Computed values

- Sn3Co2 [No. 116], -1% biaxial strain in the (001) plane: MACE-MPA-0 (machine-learned potential) energy relative to the unstrained structure 2.052 meV/atom, half-trace of the in-plane stress tensor (compression negative) -1.835 GPa
- Ru2SiGe [P21]: PET-OMat-S (machine-learned potential) (remark: without LO-TO splitting) maximum zone-center phonon frequency (no LO-TO splitting) 409 1/cm
- TlTaF6 [R-3m]: r2SCAN average volume per atom 17.2 Å3/atom
- AgFeI4 [C2]: r2SCAN (remark: doubtful: it includes the strain energy of another functional's geometry) heat of formation -0.50 eV per atom
- Pt6CrAs [No. 123]: PBEsol+DMFT maximum PM-phase persistent d-shell moment 3.898 Bohr magnetons, largest instantaneous d-shell moment m_inst 4.054 Bohr magnetons
- CaMn2P2 [P-3m1]: PET-OMat-S (machine-learned potential) average volume per atom 17.0 Å3/atom
- ZnSc4As4S [R3m], -1% uniaxial strain along [11-20]: PBEsol average volume per atom 25.9 Å3/atom
- K8NaLi3As4 [Imm2], on the lattice of K8NaLi3P4: HSE06 theoretical minimum direct band gap 1.054 eV
- HfVCN [No. 160], +0.75% uniaxial strain along [1-100]: rev-vdW-DF2 theoretical energy gap 0.00 eV
- CH8N4O4S [No. 2], at 1 GPa: r2SCAN+D3(BJ) (remark: doubtful) harmonic average of the effective mass of holes over crystal directions 5.444 m₀
- TaNaO3 [No. 65]: r2SCAN harmonic average of the effective mass of holes over crystal directions 2.063 m₀
- Pt4Ag3Sn [I4/mmm]: PBEsol (remark: without LO-TO splitting) maximum zone-center phonon frequency (no LO-TO splitting) 193 1/cm
- Hf4BN3 [No. 221]: r2SCAN B0 258 GPa
- γ′-Co4N, at 8 GPa: LDA density of electronic states g(E) within roughly 0.2 eV on either side of the Fermi level 1.425 states/eV per atom, spin polarization around the Fermi energy -71.41 %, largest local magnetic moment (spin contribution) 1.831 Bohr magnetons [measured: Co4N (Pm-3m): ordered moment 1.48 μB (film, for Co, 300 K, XMCD)]
- PtCo2Hf2 [No. 127]: PBEsol B0 195 GPa
- Zn2Hg2CdSe5 [No. 160]: r2SCAN+D3(BJ) theoretical energy gap 0.22 eV
- Ni2CuSe6 [C2/m]: r2SCAN+D3(BJ) heat of formation -0.23 eV per atom
- Cu3Ti2 [No. 129], +2.4% biaxial strain in the (001) plane: PBEsol density of electronic states g(E) within roughly 0.2 eV on either side of the Fermi level 0.497 states/eV per atom, spin polarization around the Fermi energy 0.88 %, largest local magnetic moment (spin contribution) 0.220 Bohr magnetons, energy relative to the unstrained structure 11.08 meV/atom, half-trace of the in-plane stress tensor (compression negative) 5.416 GPa
- CuCo3O [No. 221]: BEEF-vdW density of electronic states g(E) within roughly 0.2 eV on either side of the Fermi level 1.342 states/eV per atom, spin polarization around the Fermi energy -89.81 %, VRH shear modulus G 71.61 GPa, Hill-averaged Young's modulus 188.1 GPa, single-crystal elastic constant C11 295.6 GPa, single-crystal elastic constant C12 103.9 GPa
- Pd5Co [No. 155]: PET-OMat-S (machine-learned potential) single-crystal elastic constant C44 35.24 GPa, ν_VRH 0.369, polycrystalline P-wave velocity 4.409 km s⁻¹, S-wave velocity of the polycrystalline material 2.007 km s⁻¹, Debye characteristic temperature from elastic data 274.6 K
- Mg4SnSiO8 [P3m1]: HSE06 theoretical energy gap 4.79 eV
- AuCu2Mg [I-4m2]: PBEsol density of electronic states g(E) within roughly 0.2 eV on either side of the Fermi level 0.305 states/eV per atom, average electron speed at the Fermi level 10.60 10⁵ m/s, VRH shear modulus G 38.08 GPa, Hill-averaged Young's modulus 103.6 GPa, single-crystal elastic constant C11 142.9 GPa, single-crystal elastic constant C12 114.8 GPa
- Zr2Ti2O [No. 123], +1.6% biaxial strain in the (110) plane: r2SCAN average volume per atom 17.0 Å3/atom
- PbZnSSe [No. 160]: HSE06 theoretical minimum direct band gap 1.247 eV